hybrid DFT (HSE06) run on half-Heusler ZrCoSb finished: mean atomic volume = 18.3 Å^3/atom
vdW-DF3-opt2 run on La₃CuGeSe₇ (space group No. 173) finished: E_f = -1.44 eV/atom
PBE0 run on cobalt diphosphide (space group No. 14) finished: computed minimum direct energy gap = 1.18 eV [measured: band gap 0.34 eV (powder, temperature dependence of resistivity)]
hybrid DFT (HSE06) run on NbPt₃ (space group No. 11) finished: lattice parameter along the a axis = 4.891 Å, b = 5.518 Å, length of lattice vector c = 9.328 Å, interaxial angle β = 100.94 ° [measured: b = 5.537 Å (on the paper's own axes)]
r2SCAN0 run on scheelite-type lithium lutetium fluoride finished: computed minimum direct energy gap = 11.43 eV [measured: band gap 10.4 eV (scheelite, single crystal)]
r2SCANh run on barium titanium germanate (space group No. 35) finished: computed band-gap energy = 5.41 eV
hybrid DFT (HSE06) run on phase II cesium nitrate finished: E_f = -0.99 eV/atom [measured: formation enthalpy -494 kJ/mol (298 K)]
B3LYP run on GdIn₃ (space group No. 221) finished: E_f = -0.43 eV/atom
PBE+D3 run on B20 chromium monosilicide finished: spin magnetic moment μS on the chromium atom = 0.00 Bohr magnetons
G₀W₀@r2SCAN+U run on BaMn2As2 (space group I4/mmm), on the r2SCAN structure finished: computed band-gap energy = 1.01 eV [measured: band gap 0.86 eV (single crystal, infrared transmission)]
DFT (r2SCAN) run on cubic Laves phase GdPt₂ finished: spin magnetic moment μS on the gadolinium atom = 7.11 Bohr magnetons
r2SCAN+U+rVV10 run on CdCl2-type cobalt chloride finished: mean atomic volume = 20.9 Å^3/atom [measured: volume 21.09 Å³/atom (diffraction)]